When ordered Hf₀.₁₂₅Zr₀.₁₂₅Ti₀.₇₅N (Amm2) is calculated with r2SCAN, the formation energy from the elements is -1.95 eV per atom.
When 2H-tin disulfide (P3̄m1) is calculated with PBEsol+D3(BJ), the formation energy from the elements is -0.61 eV per atom. In the lab, it shows a formation enthalpy of -167 kJ/mol (298 K).
We ran PET-OMat-S (machine-learned potential) on Ge3Si2C3 (P3m1) and found that its formation energy from the elements is 0.39 eV per atom.
When ScInO₃ (scandium indium oxide) (P3̄m1) is calculated with MACE-MPA-0 (machine-learned potential), the formation energy from the elements is -2.56 eV per atom.
We ran PBE on WGeSi (C2/m) (remark: doubtful: it includes the strain energy of another functional's geometry) and found that its formation energy from the elements is -0.06 eV per atom.
We ran r2SCAN on TaC (F-43m) (remark: doubtful: it includes the strain energy of another functional's geometry) and found that its formation energy from the elements is -0.26 eV per atom. Experimentally, TaC (Fm-3m) has a formation enthalpy of -34.1 kcal/mol (298.15 K).
We ran PBE on Al2GaSb3 (Cc) and found that its formation energy from the elements is -0.15 eV per atom.
When CoIrSi₂ (cobalt iridium silicide) (Pmn2₁) is calculated with rSCAN (remark: doubtful: it includes the strain energy of another functional's geometry), the formation energy from the elements is -0.53 eV per atom.
When MnSb₄ (manganese antimonide) (P1̄) is calculated with MACE-MPA-0 (machine-learned potential), the formation energy from the elements is 0.03 eV per atom.
We ran PET-OMat-S+D3(BJ) (machine-learned potential) on ordered Cd₀.₅Hg₀.₅S (P3m1) and found that its formation energy from the elements is -0.44 eV per atom.
We ran PET-OMat-S (machine-learned potential) on chalcopyrite copper indium sulfide (I4̄2d) and found that its formation energy from the elements is -0.49 eV per atom. In experiments on it, the formation enthalpy is -221.7 kJ/mol.
When Pt3Ge2 (Cmcm) is calculated with PET-OMAD-S (machine-learned potential), the formation energy from the elements is -0.45 eV per atom.
We ran PET-OMat-S (machine-learned potential) on TiGeSi (P2/c) and found that its formation energy from the elements is -0.47 eV per atom.
When Sn₂Si₂Ge₃C (R3m) is calculated with PBE, the formation energy from the elements is 0.28 eV per atom.
We ran PBE on B₃Al₂As₅ (C2) and found that its formation energy from the elements is -0.06 eV per atom.
We ran rev-vdW-DF2 on a 2D sheet of CdCl2-type cobalt chloride (1L nanosheet) and found that its formation energy from the elements is -0.63 eV per atom.
When a sheet of HfNI (R-3m) (1 layer) is calculated with PBE (remark: doubtful: it includes the strain energy of another functional's geometry), the formation energy from the elements is -1.55 eV per atom.
We ran PET-OMAD-S+D3(BJ) (machine-learned potential) on a 2D sheet of ε-gallium selenide (1L nanosheet) and found that its formation energy from the elements is -0.43 eV per atom.
We ran PBEsol+D3(BJ) on ordered Cs₀.₅K₀.₅ (P4/mmm) and found that its formation energy from the elements is 0.00 eV per atom.
We ran rev-vdW-DF2 on PbCdSSe (R3m) (remark: doubtful: it includes the strain energy of another functional's geometry) and found that its formation energy from the elements is -0.53 eV per atom.
When lead(II) oxide (P4/nmm) is calculated with MACE-MPA-0 (machine-learned potential) (remark: doubtful: it includes the strain energy of another functional's geometry), the formation energy from the elements is -1.24 eV per atom. When PbO (P4/nmm) is measured, the formation enthalpy is -217.3 kJ/mol, or -1.126 eV/atom (litharge, 298 K).
We ran PBE on TaW₃CN₃ (P3m1) and found that its formation energy from the elements is -0.35 eV per atom.
We ran PBEsol on Zr₃GeO₈ (I4̄2m) (remark: doubtful: it includes the strain energy of another functional's geometry) and found that its formation energy from the elements is -3.09 eV per atom.
We ran PET-OMat-S+D3(BJ) (machine-learned potential) on HfSSe (Cm) and found that its formation energy from the elements is -1.52 eV per atom.